{"formula": "tetragonal Fe2WO6", "sg": "P4_2/mnm", "xc": "DFT-r2SCAN", "volume [Å³/atom]": 10.6, "observed": "Fe2WO6 (Pbcn): volume = 10.59 Å³/atom (diffraction)"}
{"formula": "ThCo2As2", "sg": "P4/nmm", "xc": "DFT-r2SCAN", "volume [Å³/atom]": 16.2}
{"formula": "tetragonal NaGeIrO4", "sg": "P4_122", "xc": "DFT-r2SCAN", "volume [Å³/atom]": 11.5}
{"formula": "orthorhombic BaLaS2Cl", "sg": "Pnma", "xc": "r2SCAN+rVV10", "volume [Å³/atom]": 27.7}
{"formula": "orthorhombic Ba4SbI5", "sg": "Immm", "xc": "r2SCAN+rVV10", "volume [Å³/atom]": 47.9}
{"formula": "rhombohedral CdTi(BO3)2", "sg": "R-3", "xc": "DFT-r2SCAN", "volume [Å³/atom]": 10.1}
{"formula": "trigonal MgZr2I6", "sg": "P-3m1", "xc": "r2SCAN+rVV10", "volume [Å³/atom]": 31.7}
{"formula": "trigonal Lu2HfRe5Al", "sg": "P-3m1", "xc": "DFT-r2SCAN", "volume [Å³/atom]": 17.5}
{"formula": "orthorhombic CrTiO4", "sg": "Cmmm", "xc": "r2SCAN+rVV10", "volume [Å³/atom]": 9.9}
{"formula": "hexagonal Ba2CaAl3Ge3", "sg": "P6_3/mmc", "xc": "DFT-r2SCAN", "volume [Å³/atom]": 26.5}
{"formula": "monoclinic Th2ZrTe7", "sg": "P2_1/m", "case": "nonmagnetic calculation", "xc": "r2SCAN+rVV10", "volume [Å³/atom]": 31.5}
{"formula": "orthorhombic CsRbPtAs2", "sg": "Cmcm", "xc": "DFT-r2SCAN", "volume [Å³/atom]": 32.2}